According to revPBE, AgTiS$_2$ (silver titanium sulfide) [R3m] has a ΔH$_f$ of -0.8 eV atom⁻¹. At the WC level, Ni$_4$N (nickel nitride) [P-43m] (remark: doubtful: it includes the strain energy of another functional's geometry) shows a ΔH$_f$ of 0.1 eV atom⁻¹. According to PBE+D3(BJ), GeO$_6$Te$_2$ [P2$_1$/c] (remark: doubtful: it includes the strain energy of another functional's geometry) has a ΔH$_f$ of -1.3 eV atom⁻¹. According to GGA-PBEsol, Ba$_2$AlTaO$_6$ (barium aluminum tantalum oxide) [P4/mmm] has a ΔH$_f$ of -3.1 eV atom⁻¹. According to r²SCAN, GeS2 [P42/nmc] (remark: doubtful: it includes the strain energy of another functional's geometry) has a ΔH$_f$ of -0.4 eV atom⁻¹. As measured, GeS2 (P21/c) has a formation enthalpy of -125 kJ/mol (at 298 K, by fluorine bomb calorimetry). According to PBE+U, CsGaVO4 [Imm2] has a ΔH$_f$ of -2.3 eV atom⁻¹. According to PBEsol+D3, NaHS [P21/m] has a ΔH$_f$ of -0.9 eV atom⁻¹. Experiment gives NaHS (trigonal, R-3m) a formation enthalpy of -236 kJ/mol (298 K). According to GGA-PBEsol, STe$_4$Zn$_5$ [R3m] has a ΔH$_f$ of -0.4 eV atom⁻¹. According to PBE+U, Rb$_3$MgFe$_2$F$_9$ (rubidium magnesium iron fluoride) [P6$_3$/mmc] has a ΔH$_f$ of -3.0 eV atom⁻¹. According to MACE-MPA-0 (machine-learned potential), Ba$_2$LaAu$_3$O$_7$ (barium lanthanum gold oxide) [Pmmm] has a ΔH$_f$ of -1.6 eV atom⁻¹. At the SevenNet-l3i5 (machine-learned potential) level, Ag$_2$Nb$_8$O$_{21}$ (silver niobium oxide) [C2/m] shows a ΔH$_f$ of -2.3 eV atom⁻¹. At the GGA-PBE level, PtPd$_2$NiSi$_4$ (platinum palladium nickel silicide) [Pm] shows a ΔH$_f$ of -0.5 eV atom⁻¹. According to LDA, Se$_2$SiTi [Pmm2] has a ΔH$_f$ of -0.5 eV atom⁻¹. At the LDA level, CGePb$_2$ [R3m] shows a ΔH$_f$ of 1.1 eV atom⁻¹. According to r2SCAN+rVV10, NbFeP [F-43m] has a ΔH$_f$ of -0.6 eV atom⁻¹. According to GGA-PBEsol, V$_3$AlC$_2$ (vanadium aluminum carbide) [P6$_3$/mmc] has a ΔH$_f$ of -0.6 eV atom⁻¹.